Formula & Symmetry & System & observed & Method & Remark & Result \\
\hline
YTaN2O & Ima2, no. 46 & - & - & DFT-PBEsol & - & volume 12.2 Å³/atom \\
Cr4AlN3 & P6_3/mmc, no. 194 & - & - & PET-OMat-S (machine-learned potential) & - & volume 10.0 Å³/atom \\
Pt2NiCu3 & C2/m & - & - & PBEsol+SOC & - & density of states within about 0.2 eV of the Fermi level 0.609 states/eV per atom \\
alpha-perfluoromethane & C2/c, no. 15 & - & volume = 13.32 Å³/atom (diffraction) & r2SCAN+D3(BJ) & - & volume 12.6 Å³/atom \\
Mg2CoCuO6 & R3, no. 146 & using the Mg2IrCuO6 cell parameters & - & DFT-r2SCAN & doubtful & net magnetic moment 0.40 μB/atom \\
FePt6Ni & P4/mmm & -2% biaxial strain in the (001) plane & - & SCAN+rVV10 & - & density of states within about 0.2 eV of the Fermi level 0.790 states/eV per atom; largest spin moment on one atom 3.473 μB \\
SrCa2Tl4O9 & R32, no. 155 & - & - & DFT-PBEsol & - & volume 15.3 Å³/atom \\
Cu2PbAs2 & I-42d, no. 122 & - & - & PBEsol+D3 & - & density of states within about 0.2 eV of the Fermi level 0.327 states/eV per atom \\
SrAu2B2 & Fddd, no. 70 & - & - & DFT-PBEsol & - & formation energy 0.06 eV/atom \\
Co2NiPtAl4 & Pmm2, no. 25 & - & - & DFT-PBEsol & - & volume 12.2 Å³/atom \\
BaCuZn3 & Pm-3m, no. 221 & using the BaPtZn3 cell parameters & - & LDA+SOC & - & density of states within about 0.2 eV of the Fermi level 0.619 states/eV per atom \\
Ru3Ag2Cu2 & I4mm & - & - & DFT-r2SCAN & - & density 10.85 g/cm³; mean distance to the nearest neighbour 2.625 Å; lattice constant a 2.709 Å; lattice constant c 26.96 Å; mean distance from the Ru site to its 12 nearest neighbours 2.696 Å \\
pyrite-type GeN2 & - & -1% uniaxial deformation along [111] & - & DFT (LDA) & doubtful & hole mass (harmonic mean over directions) 0.486 m_e \\
Fe3NiS6 & R-3, no. 148 & - & - & PET-OMat-S (machine-learned potential) & - & volume 15.1 Å³/atom \\
C7H9NO2Se & P1, no. 1 & -1.2% uniaxial deformation along [001] & - & rVV10 & - & calculated smallest direct gap 3.921 eV \\
Al3P2As & C2/c, no. 15 & - & - & HSE03 & - & calculated band gap 0.00 eV \\